We ran PET-OMat-S (machine-learned potential) on CuZnSTe in R3m, rhombohedral (remark: without LO-TO splitting) and found that its maximum zone-center phonon frequency (no LO-TO splitting) is 316 cm^-1. When zinc germanium dinitride in R-3m, rhombohedral ((0001) biaxial strain, ε = -2.4%) is calculated with PET-MAD-S 1.6+D3(BJ) (machine-learned potential) (remark: without LO-TO splitting), the maximum zone-center phonon frequency (no LO-TO splitting) is 715 cm^-1. Measurements on unstrained ZnGeN2 (Pna21) find a highest zone-centre phonon of 785.9 cm⁻¹ (single crystal, polarized micro-Raman).